When SiMo4Ge7 (Pm) is calculated with r2SCAN, the ΔHf is -0.18 eV atom⁻¹.

In experiments on BaSi2 (Pnma), the formation enthalpy is -140 kJ/mol (powder, Knudsen effusion vapour pressures). We ran PBE+D3(BJ) on barium disilicide (P6/mmm) and found that its ΔHf is -0.40 eV atom⁻¹.

When Ta2Co (I4/mcm) is calculated with PET-OMat-S (machine-learned potential), the ΔHf is -0.24 eV atom⁻¹.

We ran PBEsol on HfZr2S6 (P-3m1) and found that its ΔHf is -1.37 eV atom⁻¹.

We ran PBE on W3MoO12 (P4/mmm) and found that its ΔHf is -2.10 eV atom⁻¹.

When HgPSe2 (R-3m) is calculated with WC, the ΔHf is -0.01 eV atom⁻¹.

When Y2InAs3 (P-6m2) is calculated with PET-MAD-S 1.6 (machine-learned potential), the ΔHf is -1.07 eV atom⁻¹.

We ran PBEsol on Cs4HfSnCl12 (R-3m) and found that its ΔHf is -1.84 eV atom⁻¹.